Within r2SCAN with independent particles and HSE06's gap, at long wavelengths, HfSn<sub>3</sub>O<sub>8</sub> (space group Pmmm) (gap: HSE06, wavelength: 589, thickness: 500) is found to have a zero-frequency IPA refractive index n(0) of 1.96 and a long-wavelength birefringence in the independent-particle approximation of 0.089. Within PBEsol, the Ti<sub>2</sub>RuAl (001) surface (space group Pmma) is found to have a surface formation energy of 1.78 J/m2. Mg<sub>2</sub>CdTeSe<sub>2</sub> (space group Pmn2<sub>1</sub>) was studied in HSE06, where its calculated smallest valence-to-conduction band separation at the same k-point equals 1.94 eV and its calculated band gap including spin-orbit coupling equals 1.85 eV. Within r2SCAN, BaNb<sub>2</sub>O<sub>6</sub> (space group P-31m) is found to have a cell volume per atom of 15.6 Å³ per atom. When BaNb2O6 (P21/c) is measured, the volume is 13.86 Å³/atom (diffraction). Within r2SCAN, In<sub>8</sub>Al<sub>8</sub>Se<sub>7</sub>S<sub>9</sub> (space group P-1) is found to have a bulk elastic modulus of 18 GPa. Within r2SCAN, Sr<sub>2</sub>CaONF (space group Imm2) is found to have a bulk elastic modulus of 80 GPa. YAgScGaO5 (space group P31m) was studied in r2SCAN, where its bulk elastic modulus equals 152 GPa. the PtZn<sub>3</sub> (111) surface (space group Pm-3m) (sites: 1) was studied in RPA, on RPBE's structures (remark: relaxed again to a volume 8% larger than its try's), where its ΔE_O* (RPA) equals 0.19 eV, its CO adsorption energy E<sub>ads</sub> calculated within the random-phase approximation (RPA) equals -0.72 eV and its adsorption energy difference (O minus CO) in the random phase approximation equals 0.91 eV. ThNi<sub>2</sub>Ir<sub>3</sub> (space group P6/mmm) was studied in r2SCAN, where its ΔH<sub>f</sub> equals -0.57 eV per atom. Sr2C3 (space group C2/m) was studied in r2SCAN, where its ε<sub>elec</sub> from r2SCAN equals 6.84. Within HSE06, Sr<sub>2</sub>Ca<sub>2</sub>Ru<sub>2</sub>O<sub>9</sub> (space group P321) is found to have a cell volume per atom of 13.7 Å³ per atom. GeSi7 (space group Pmma) was studied in HSE06, where its calculated band gap equals 0.97 eV.